Calculated properties

* PbSb2O6 (P-31m): revTPSS V/N 15 Å^3/atom [expt.: volume 14.49 Å³/atom (diffraction)]